Calculated properties

[CHGNet 0.3.0 (machine-learned potential)] monoclinic PdCo2NiO4 (space group #10): volume = 10.5 A^3/atom
[PBE+D3(BJ)] PtSTe (space group P63mc): density of electronic states g(E) within roughly 0.2 eV on either side of the Fermi level = 0.535 states/eV per atom
[GW (G0W0 from PBE)] hexagonal H2CdO2, -0.5% biaxial strain in the (0001) plane: calculated band gap = 3.53 eV [experiment: H2CdO2 (P-3m1): band gap 4.45 eV (nanostructure, 40 nm, optical absorption)]
[GGA-PBEsol] orthorhombic FeSn2 (space group #69), -1% uniaxial strain along [001]: net magnetization = 0.00 μB per atom
[r²SCAN] tetragonal Ge2ZrSiO6 (space group #123), on the lattice of Ge2ZrTiO6: conduction-band effective mass = 0.27 m_e
[PBE0@PBE] Ga3P2N (space group Cc): calculated band gap = 2.61 eV
[PET-OMat-S (machine-learned potential)] IrCu3 (space group C2/m): enthalpy of formation = 0.08 eV per atom
[HSE] TiGe (space group F-43m) (remark: doubtful: the step to a band edge, which was taken from another method's bands, may not hold here): calculated Eg (direct) = 0.866 eV
[GGA-PBEsol] monoclinic B6N5P (space group #8), -2% biaxial strain in the (010) plane: conduction-band effective mass = 0.42 m_e
[GGA-PBE] monoclinic NaHZr2O5 (space group #8): conduction-band effective mass = 1.30 m_e
[GGA-PBE] monoclinic Cs2SnPbCl3Br3 (space group #6), at 1.5 GPa (remark: doubtful): average nearest-neighbor distance ⟨dNN⟩ = 2.991 Å, minimum distance from Cl to its nearest neighbors = 2.763 Å, maximum first-shell bond length around chlorine = 2.872 Å
[GGA-PBE] Fe5NiO8 (space group F-43m): density of electronic states g(E) within roughly 0.4 eV on either side of the Fermi level = 0.734 states/eV per atom, spin polarization ratio near the Fermi energy = -17.93 %, largest on-site spin moment = 3.534 μB